Simulation summary

## O2Ru (P42/mnm), neutral missing Ru atom, 24-site supercell
LDA results
density of states within about 0.4 eV of the Fermi level: 0.529 states/eV per atom

## CoNiSi4 (R-3m), Ru substituting for Co, 1 in 4
LDA results
density of states within about 0.4 eV of the Fermi level: 0.235 states/eV per atom

## ordered Sn0.25Si0.75O2 (P2/m), Sb on the Si site (site 2 of 2), 1/12 substitution
LDA results
substitution energy: 7.09 eV

## CuPt-ordered InGaAs2 (R3m), (11-20) surface, 6.2 Å film
r2SCAN results
electron affinity: 4.57 eV

## BiSbSeTe2 (P21/m)
PBE+D3(BJ) results
lattice constant a: 7.357 Å
lattice constant b: 4.243 Å
lattice constant c: 10.15 Å
β of the conventional cell: 103.9 °

## Cu3Au-type Ni3Pt
PBEsol results
remark: doubtful: the average over energy may be far from the value at the Fermi level itself, and can even change the other way
density of states within about 0.4 eV of the Fermi level: 1.494 states/eV per atom

## MoP4 (001) surface (C2/c), 10.8 Å thick
PBEsol results
density of states within about 0.2 eV of the Fermi level: 0.302 states/eV per atom

## BBe2, (111) film, roughly 11 Å in thickness, outermost Be sites occupied by Sc
PBEsol results
work function: 3.83 eV

## In3Al2GaN6 (Cm)
PET-MAD-S 1.6+D3(BJ) (machine-learned potential) results
shear modulus (Hill average): 82.30 GPa
Young's modulus (Hill average): 212.9 GPa
highest zone-centre vibration of the computed cell: 781.9 cm⁻¹
energy of mixing from InGaN2 and InAlN2 in the Cm structure: -3.425 meV/atom

## MgCdS2 (P3m1), neutral Mg vacancy, 36-atom cell
PBE results
net spin moment of the cell: 1.962 μB
largest spin moment on one atom: 0.207 μB

## ordered GaSe0.5S0.5 (R3m), Cl on the S site (site 1 of 2), 1/8 substitution
r²SCAN+D3(BJ) results
substitution energy: 1.09 eV

## Ba4Nb2O9 (P63/m)
PBEsol results
lattice constant a: 6.065 Å
lattice constant c: 16.55 Å

## N5Sc4Y (110) surface (I4/m), 10.2 Å thick
PET-MAD-S 1.6 (machine-learned potential) results
surface energy: 2.03 J/m2

## ordered Hf0.5Zr0.5SSe (Cm), sheet, 2 monolayers
PBE results
electron affinity: 5.17 eV

## CoCu2 (001) surface (I4/mmm), 22.0 Å thick
PBEsol results
surface energy: 1.83 J/m2

## Cr (Im-3m)
PBEsol results
lattice constant a: 2.814 Å
density: 7.747 g/cm³
mean distance to the nearest neighbour: 2.437 Å
shortest distance between two atoms: 2.437 Å
measured: a = 2.89 Å (bcc), density 7.16 g/cm³ (bcc)

## CuNa5Sb2 (R-3m)
PBE+D3(BJ) results
formation energy: -0.29 eV/atom

## HfN3Zr2 (100) surface (C2/m), 20.6 Å thick
PBEsol results
density of states within about 0.2 eV of the Fermi level: 0.337 states/eV per atom

## C54 TiSi2 (Fddd), (100) surface, 3.6 Å film
PBEsol results
density of states within about 0.2 eV of the Fermi level: 0.645 states/eV per atom

## Ru (Fm-3m), (111) surface, 4.4 Å film
r2SCAN results
theoretical band gap: 0.00 eV
measured: bulk Ru (P63/mmc): band gap 0 eV (a metal, no gap)

## CGeSiSn (R3m)
PBE results
lattice constant a: 3.769 Å
lattice constant c: 18.55 Å

## InAuPdSn (P3m1)
PBE results
remark: doubtful: it includes the strain energy of another functional's geometry
formation energy: -0.33 eV/atom

## ordered ZnS0.5Te0.5 (R3m), In on the Zn site (next to 3 S and 1 Te), 1/14 substitution
PET-OMat-S (machine-learned potential) results
substitution energy: 0.74 eV

## CdHgSe3Zn (Imm2), neutral missing Zn atom, 30-site supercell
PBEsol results
mean outward shift of the defect site's first shell of neighbours: -0.093 Å
largest shift of a host atom: 0.119 Å